How well do first-principles methods describe CeRu2Ge2 (I4/mmm)?

Net moment. Experiment gives 0.43 μB (saturation moment per atom) and 0.38 μB (saturation moment per atom, ThCr2Si2 type, spontaneous moment, approximate). Calculations give 0.192 μB/atom with r²SCAN+rVV10 and 0.194 μB/atom with r2SCAN meta-GGA.

Lattice constant c. Measurements give 10.088 Å (CeAl2Ga2 type) and 10.048 Å (polycrystal, X-ray diffraction). Calculations give 9.878 Å with GGA-PBEsol.

Lattice constant a. In the lab it is 4.256 Å (1.5 K, neutron powder diffraction), 4.269 Å (polycrystal, X-ray diffraction) and 4.27 Å (CeAl2Ga2 type). Calculations give 4.224 Å with GGA-PBEsol.

Band gap. In the lab it is 0 eV (a metal, no gap). Calculations give 0.00 eV with r2SCAN meta-GGA, 0.00 eV with HSE06 hybrid DFT and 0.00 eV with r²SCAN+rVV10.